{"compound": "NiPdGe2", "space_group": "P2_1/m", "system": "(010) surface, 5.2 Å thick film", "method": "PBEsol", "calculated band gap [eV]": 0.00}
{"compound": "SiO2", "system": "(001)-oriented slab, ca. 9 Å thick", "method": "r2SCAN", "calculated band gap [eV]": 4.33}
{"compound": "MgTiO3", "space_group": "C2/m", "method": "PBE", "calculated band gap [eV]": 2.75, "measured": "MgTiO3 (R-3): band gap 3.7 eV (298 K)"}
{"compound": "Li4Zn4AsP3", "space_group": "P-43m", "method": "HSE06@PBE", "calculated band gap [eV]": 1.70}
{"compound": "Sn3GeO4", "space_group": "P21", "system": "sheet, 1 layer", "method": "PBE0@PBE", "calculated band gap [eV]": 3.79}
{"compound": "alpha-PtO2", "space_group": "P-3m1", "method": "PBE0@PBE", "calculated band gap [eV]": 3.55, "measured": "PtO2 (P-3m1): band gap 1.8 eV (nanostructure, quoted from Jin et al.)"}
{"compound": "ordered ZnSe0.5Te0.5", "space_group": "R3m", "system": "(11-20) surface, 4.1 Å thick film", "method": "HSE06", "calculated band gap [eV]": 3.34, "measured": "bulk ZnSe0.5Te0.5 (alloy, F-43m): band gap 2.12 eV"}
{"compound": "Sn2Pb3S5", "space_group": "C2/m", "system": "(010) surface, 11.7 Å thick film", "method": "SCAN", "calculated band gap [eV]": 1.44}
{"compound": "InScO3", "space_group": "R-3", "system": "(11-20) surface, 10.7 Å thick film", "method": "PBEsol", "calculated band gap [eV]": 2.38}
{"compound": "Al2Sc2YN5", "space_group": "C2/m", "method": "revTPSS", "calculated band gap [eV]": 0.56}
{"compound": "La2S3", "space_group": "Pnma", "method": "revPBE+D3", "calculated band gap [eV]": 0.81, "measured": "La2S3 (phase not stated): band gap 2.77 eV"}
{"compound": "rutile SnO2", "system": "(001) surface, 8.0 Å thick film", "method": "vdW-DF-cx", "calculated band gap [eV]": 0.26, "measured": "SnO2 (P42/mnm): band gap 3.5 eV (n-type electrode)"}
{"compound": "rock-salt ZnO", "space_group": "Fm-3m", "system": "(001) surface, 6.4 Å film", "method": "PBE", "calculated band gap [eV]": 0.78, "measured": "bulk ZnO (P63mc): band gap 3.2 eV (bulk)"}
{"compound": "ordered CsPbBr2.5Cl0.5", "space_group": "I4/mmm", "method": "r2SCAN", "calculated band gap [eV]": 2.07}
{"compound": "ordered ZnS0.6Se0.4", "space_group": "R3m", "method": "HSE06", "calculated band gap [eV]": 2.87}
{"compound": "AlInN2", "space_group": "P4/mmm", "system": "(110) surface, 4.4 Å film", "method": "PBEsol", "calculated band gap [eV]": 0.22, "measured": "Al0.5In0.5N (alloy, wurtzite, P63mc): optical gap 2.56 eV (film, sputtered on sapphire, degenerate n-type 10^20-10^21 cm-3, Burstein-Moss shifted)"}
{"compound": "rock-salt ScN", "space_group": "Fm-3m", "system": "(110) surface, 11.1 Å film", "method": "LDA", "calculated band gap [eV]": 0.00, "measured": "bulk ScN (Fm-3m): band gap 0.9 eV"}
{"compound": "SnMoSi", "space_group": "P3_212", "system": "(0001) surface, 11.7 Å thick film", "method": "LDA", "calculated band gap [eV]": 0.00}
{"compound": "GaScIn2O6", "space_group": "R3", "method": "PBEsol0", "calculated band gap [eV]": 4.69}
{"compound": "InScYN3", "space_group": "Imm2", "system": "(010) surface, 4.7 Å thick film", "method": "HSE03", "calculated band gap [eV]": 2.21}
{"compound": "In2PSb", "system": "(11-20) film, about 8 Å thick (on the ordered crystal's own axes), with As for the outermost P", "method": "r2SCAN", "calculated band gap [eV]": 0.00}
{"compound": "ordered Ge0.5Si0.5O2", "space_group": "Pmmm", "method": "HSE06", "calculated band gap [eV]": 5.00}
{"compound": "galena (PbS)", "system": "(110) surface, 8.5 Å thick film", "method": "HSE06", "calculated band gap [eV]": 2.10, "measured": "bulk PbS (NaCl type, Fm-3m): band gap 0.42 eV (300 K, direct)"}
{"compound": "BiSbSeTe2", "space_group": "R3m", "method": "HSE06@PBE", "remark": "doubtful: the gap is so narrow that the bands may be crossed or inverted", "calculated band gap [eV]": 0.04}
{"compound": "ordered Sc0.5In0.5N", "space_group": "Cmmm", "system": "(010) surface, 4.6 Å thick film", "method": "PBE", "calculated band gap [eV]": 0.00}
{"compound": "AlAgS2", "space_group": "P3m1", "system": "(11-20) surface, 5.2 Å thick film", "method": "r2SCAN", "calculated band gap [eV]": 1.29, "measured": "bulk AlAgS2 (chalcopyrite, I-42d): band gap 3.13 eV"}
{"compound": "ordered NbS0.5Se1.5", "system": "atomically thin sheet", "method": "optB86b-vdW", "calculated band gap [eV]": 0.00}
{"compound": "MgTe", "system": "(11-20)-oriented slab, thickness ≈ 9 Å, S substituted for the outermost Te", "method": "HSE06", "calculated band gap [eV]": 3.58}
{"compound": "Ga2Te5", "space_group": "I4/m", "system": "(100) surface, 11.8 Å film", "method": "HSE06@PBE", "calculated band gap [eV]": 1.71, "measured": "Ga2Te5 (I4/m): smallest direct gap 1.36 eV (film, optical absorption corrected for scattering)"}
{"compound": "ordered In0.5Ga0.5As0.5P0.5", "space_group": "Pmc2_1", "system": "(010) surface, 14.3 Å thick film", "method": "HSE06@PBE", "calculated band gap [eV]": 1.30}
{"compound": "PtCoFe2", "space_group": "Immm", "system": "(010) surface, 4.3 Å thick film", "method": "PBE", "calculated band gap [eV]": 0.00}
{"compound": "GeSi4C5", "space_group": "R3m", "method": "PBEsol", "calculated band gap [eV]": 1.45}